Calculated properties

Crystal	Space group	Functional	Remark	Cell volume per atom [Å³/atom]	observed
NiO	Fm-3m	MACE-MPA-0 (machine-learned potential)	not the ground state	9.6	volume = 9.12 Å³/atom (diffraction)
monoclinic MgCaCl4	P2/m	PBE+D3(BJ)	-	24.7	-
rhombohedral LiAgFeNi3O8	R3m	DFT-PBEsol	-	9.9	-
tetragonal BaSrRuO4	I4mm	DFT-PBE	-	14.6	-
cubic strontium fluoride	-	PBE+D3(BJ)	-	16.6	volume = 15.54 Å³/atom (diffraction)
tetragonal Cd2SO	P-4m2	DFT-PBEsol	-	19.9	-